Calculated properties

| Formula | Symmetry | System | Method | Result | observed |
|---|---|---|---|---|---|
| Y₆In₃O₂ | I4/mmm, no. 139 | +1.6% biaxial strain in the (001) plane | DFT (PBEsol) | density of states N(E) averaged over approximately E_F ± 0.4 eV 0.525 states/eV per atom; strain energy per atom 4.513 meV/atom; mean biaxial stress (tension positive) 1.957 GPa | - |
| AgAuAl | Cmcm, no. 63 | - | DFT (PBEsol) | density of states N(E) averaged over approximately E_F ± 0.4 eV 0.244 states/eV per atom; total energy with respect to the Fmm2-ordered phase -12.51 meV/atom | - |
| TiVNi₂Si₄ | P4/mmm, no. 123 | P4/mmm order with 33% unlike pairs | DFT (PBEsol) | density of states N(E) averaged over approximately E_F ± 0.4 eV 0.600 states/eV per atom; spin polarization near E_F 10.25 %; max. atomic spin moment m_s 0.634 Bohr magnetons | - |
| TaNb₂Mo₈ | C2/m, no. 12 | - | r2SCAN+rVV10 | density of states N(E) averaged over approximately E_F ± 0.4 eV 0.489 states/eV per atom | - |
| Ca₂CrP₃ | P1̄, no. 2 | -3% biaxial strain in the (001) plane, other dimensions held | r2SCAN+rVV10 | density of states N(E) averaged over approximately E_F ± 0.4 eV 0.393 states/eV per atom; strain energy per atom 14.66 meV/atom; mean biaxial stress (tension positive) -4.095 GPa | - |
| Ti₃Rh₆SnGe₂ | Immm, no. 71 | - | r2SCAN+SOC | density of states N(E) averaged over approximately E_F ± 0.4 eV 0.486 states/eV per atom | - |
| RuIrNi₄Si₆ | Pmm2, no. 25 | - | r2SCAN meta-GGA | density of states N(E) averaged over approximately E_F ± 0.4 eV 0.271 states/eV per atom; G_H 104.0 GPa; Hill-averaged Young's modulus 267.2 GPa; VRH Poisson's ratio 0.285; longitudinal wave velocity of the polycrystalline aggregate 6.570 km s⁻¹; polycrystalline transverse sound velocity 3.600 km s⁻¹ | - |
| CrAu₄ | I4/m, no. 87 | spins parallel | LDA (VWN) | density of states N(E) averaged over approximately E_F ± 0.4 eV 0.645 states/eV per atom; spin polarization near E_F 49.85 %; max. atomic spin moment m_s 3.346 Bohr magnetons | CrAu4 (Au4X structure, I4/m): ordered moment 3.2 μB (for Cr, literature magnetic measurement) |
| Ti4Al2Sn5Ge | Cm | - | AM05 | density of states N(E) averaged over approximately E_F ± 0.4 eV 0.459 states/eV per atom | - |
| Sc₃IrRhPb | I4/mmm, no. 139 | - | DFT (PBEsol) | density of states N(E) averaged over approximately E_F ± 0.4 eV 0.570 states/eV per atom | - |
| MnV₂S₂Se₂ | C2/m, no. 12 | spins up-up-down | DFT-LDA | density of states N(E) averaged over approximately E_F ± 0.4 eV 0.932 states/eV per atom; spin polarization near E_F -4.88 %; max. atomic spin moment m_s 1.880 Bohr magnetons | - |
| Y₃NiLiCuAl₃ | P6̄2c, no. 190 | +2.4% biaxial strain in the (0001) plane, other dimensions held | DFT-LDA | density of states N(E) averaged over approximately E_F ± 0.4 eV 0.816 states/eV per atom | - |